First-principles data

Cr8O21 (P-1) / DFT (r2SCAN) / formation energy: -1.83 eV per atom [lab value: formation enthalpy = -4743.6 kJ/mol (298 K)]
HgMgS2 (Pmn21) / r2SCAN+rVV10 / formation energy: -0.92 eV per atom
Pb3Na2S4 (C2/m) / r2SCAN+rVV10 / formation energy: -0.84 eV per atom
C15b Ni5Zr / DFT (r2SCAN) / formation energy: -0.30 eV per atom [lab value: formation enthalpy = -209.9 kJ/mol (powder, calorimetry)]
SnGa2CdAs4 (I-4) / DFT (r2SCAN) / formation energy: -0.31 eV per atom
RhO2 (P42/mnm) / DFT (r2SCAN) / formation energy: -0.96 eV per atom [lab value: formation enthalpy = -244.9 kJ/mol, or -0.8462 eV/atom (powder, 298.15 K, solid-state EMF cell)]
ScBi3O6 (Ia-3) / DFT (r2SCAN) / formation energy: -1.80 eV per atom
Hf3GeO8 (I-42m) / hybrid DFT (HSE06) / formation energy: -3.15 eV per atom
InPd5As (P4/mmm) / r2SCAN+rVV10 / formation energy: -0.53 eV per atom
SnPb2SrTe4 (P4/mmm) / DFT (r2SCAN) / formation energy: -0.81 eV per atom
BeCaAsF (P4/nmm) / DFT (r2SCAN) / formation energy: -2.09 eV per atom
WHfO4 (P-1) / DFT (r2SCAN) / formation energy: -2.86 eV per atom
LuLaSe2 (R-3m) / DFT (r2SCAN) / formation energy: -2.03 eV per atom
LaSrTe2 (R-3m) / DFT (r2SCAN) / formation energy: -1.90 eV per atom
Ba4OCl6 (P63mc) / hybrid DFT (HSE06) / formation energy: -2.81 eV per atom
LaAuSb2 (P4/nmm) / rev-vdW-DF2 / formation energy: -0.79 eV per atom